Simulation summary

1. K3CuCrO4 (Cmcm): PBE+U a-axis lattice constant 6.224 Å, cell parameter along the b axis 9.326 Å, unit-cell parameter c 11.19 Å
2. yttrium orthotantalate (P-4m2): DFT-PBE a-axis lattice constant 3.585 Å, unit-cell parameter c 5.435 Å, D_calc 7.938 g/cm3, average distance from each atom to its closest neighbor 2.100 Å, shortest Ta–X distance (X in the first shell) 2.021 Å, distance from Ta to its farthest first-shell neighbor 2.021 Å; vs measured: YTaO4 (phase not stated): density 7.5 g/cm³ (Nb-activated phosphor)
3. W2RhCo5 (Amm2), +3% biaxial strain in the (100) plane: DFT-PBEsol a-axis lattice constant 4.014 Å, cell parameter along the b axis 5.314 Å, unit-cell parameter c 9.095 Å, D_calc 13.10 g/cm3, average distance from each atom to its closest neighbor 2.501 Å, shortest W–X distance (X in the first shell) 2.514 Å
4. 211 MAX phase Zr2AlC: DFT-r2SCAN a-axis lattice constant 3.319 Å, unit-cell parameter c 14.59 Å, D_calc 5.285 g/cm3, average distance from each atom to its closest neighbor 2.486 Å, shortest Zr–X distance (X in the first shell) 2.296 Å, distance from Zr to its farthest first-shell neighbor 2.296 Å; vs measured: a = 3.323, c = 14.57 Å (powder XRD), density 5.3 g/cm³ (theoretical density from lattice parameters)
5. MnCr2S4 (C2/m), -1.2% uniaxial strain along [010]: DFT-PBEsol a-axis lattice constant 12.44 Å, cell parameter along the b axis 3.370 Å, unit-cell parameter c 5.933 Å, D_calc 4.375 g/cm3, average distance from each atom to its closest neighbor 2.339 Å, shortest Mn–X distance (X in the first shell) 2.410 Å
6. PbGeCSi (Pm): DFT-PBEsol a-axis lattice constant 6.736 Å, cell parameter along the b axis 3.171 Å, unit-cell parameter c 8.160 Å, D_calc 6.241 g/cm3, average distance from each atom to its closest neighbor 2.087 Å, conventional unit cell angle β 102.4 deg
7. orthorhombic perovskite CsEuBr3 (Pnma): PBE+U a-axis lattice constant 8.518 Å, cell parameter along the b axis 11.90 Å, unit-cell parameter c 8.313 Å; vs measured: a = 8.303, b = 11.785, c = 8.242 Å (299 K, diffraction, on the paper's own axes)
8. Hg2ZnTe3 (C2), +2% biaxial strain in the (100) plane: DFT-PBEsol a-axis lattice constant 7.322 Å, cell parameter along the b axis 4.663 Å, unit-cell parameter c 10.24 Å, D_calc 8.082 g/cm3, average distance from each atom to its closest neighbor 2.682 Å, shortest Te–X distance (X in the first shell) 2.644 Å
9. PdAuSn8 (C222), at 8 GPa: DFT-PBE a-axis lattice constant 6.372 Å, cell parameter along the b axis 11.39 Å, unit-cell parameter c 6.322 Å, D_calc 9.066 g/cm3, average distance from each atom to its closest neighbor 2.766 Å, shortest Au–X distance (X in the first shell) 2.810 Å
10. ZnGeO2 (C2/m), at 3 GPa: rev-vdW-DF2 a-axis lattice constant 4.385 Å, cell parameter along the b axis 4.245 Å, unit-cell parameter c 9.955 Å, D_calc 6.096 g/cm3, average distance from each atom to its closest neighbor 2.038 Å
11. Cu2In2S3Se (C2): DFT-PBEsol a-axis lattice constant 12.47 Å, cell parameter along the b axis 5.552 Å, unit-cell parameter c 5.547 Å, D_calc 5.128 g/cm3, average distance from each atom to its closest neighbor 2.345 Å, conventional unit cell angle β 116.3 deg
12. GeSi2O6 (C222), +1.5% uniaxial strain along [001]: DFT (LDA) a-axis lattice constant 5.082 Å, cell parameter along the b axis 8.914 Å, unit-cell parameter c 5.731 Å, D_calc 2.875 g/cm3, average distance from each atom to its closest neighbor 1.623 Å, shortest O–X distance (X in the first shell) 1.607 Å